| Crystal | Symmetry | Case | Method | Remark | Highest phonon wavenumber at q = 0 (without LO–TO splitting) [cm^-1] | experimental value |
|---|---|---|---|---|---|---|
| η-AuSn$_{4}$ | Ccce | ε$_{biax}$ = +1.6% in the (010) plane, all other strains zero | r2SCAN meta-GGA | without LO-TO splitting | 124 | - |
| Ba$_{2}$AlTaO$_{6}$ | Fm$\bar{3}$m | - | PET-OMat-S (machine-learned potential) | without LO-TO splitting | 747 | - |
| CaAuZn$_{2}$Si | I4mm | -2.4% uniaxial strain parallel to [100] | PET-OMAD-S (machine-learned potential) | without LO-TO splitting | 340 | - |
| CaIn$_{2}$SnO$_{6}$ | R3 | at p = 9 GPa | HSE06 hybrid DFT | without LO-TO splitting | 673 | - |
| MgScCuZn | F$\bar{4}$3m | - | HISS | without LO-TO splitting | 264 | - |
| Ga$_{3}$AsSb$_{2}$ | Cmc2$_{1}$ | - | r2SCAN meta-GGA | without LO-TO splitting | 253 | - |
| 2H-Au | - | -1% uniaxial strain parallel to [11$\bar{2}$0] | HSE12s | doubtful: the k-mesh, or the interpolation on it, may be too coarse; without LO-TO splitting | 141 | - |
| Ag$_{2}$GaBS$_{4}$ | I$\bar{4}$ | - | r2SCAN meta-GGA | without LO-TO splitting | 603 | - |
| Li$_{2}$TeF$_{6}$ | P$\bar{3}$1m | - | DFT-LDA | without LO-TO splitting | 536 | - |
| Sc$_{4}$C$_{2}$SbAs | P$\bar{6}$m2 | - | PET-OMat-S (machine-learned potential) | without LO-TO splitting | 552 | - |
| MAX-phase Zr$_{2}$InN | - | - | PET-OMat-S (machine-learned potential) | without LO-TO splitting | 494 | - |
| Pd2AgSn2 | P-3m1 | - | BEEF-vdW | without LO-TO splitting | 166 | - |
| TaCo$_{2}$Ga | Fm$\bar{3}$m | biaxial ε$_{∥}$ = -3.6%, (001) plane | DFT (PBEsol) | without LO-TO splitting | 224 | - |
| HfLuB4 | Pmmm | - | PET-OMAD-S (machine-learned potential) | without LO-TO splitting | 786 | - |
| PbCdSTe | R3m | - | DFT-LDA | without LO-TO splitting | 233 | - |
| HfPdNi$_{2}$Ge$_{2}$ | P4mm | - | DFT (PBEsol) | without LO-TO splitting | 274 | - |
| RbLiHgF$_{6}$ | P312 | - | HSE03 | without LO-TO splitting | 465 | - |
| Ca$_{4}$BiTe$_{2}$Br | I4/mmm | at p = 0.5 GPa | r2SCAN meta-GGA | without LO-TO splitting | 183 | - |
| CdSe | R3m | -3% uniaxial strain parallel to [1$\bar{1}$00] | PET-MAD-S 1.6 (machine-learned potential) | without LO-TO splitting | 200 | - |
| tiemannite (HgSe) | - | - | r2SCAN meta-GGA | without LO-TO splitting | 115 | highest zone-centre phonon = 133 cm⁻¹ (90 K, Raman scattering) |
| ZrSiC$_{2}$ | P3m1 | at p = 2.5 GPa | DFT (PBEsol) | without LO-TO splitting | 778 | - |
| Ag$_{2}$ZnGeSeTe$_{3}$ | Cm | - | PET-MAD-S 1.6 (machine-learned potential) | without LO-TO splitting | 231 | - |
| NiAu$_{4}$Cu | P4/mmm | - | SevenNet-l3i5 (machine-learned potential) | without LO-TO splitting | 166 | - |
| LaScCu2O4 | P-3m1 | - | SevenNet-l3i5+D3(BJ) (machine-learned potential) | without LO-TO splitting | 747 | - |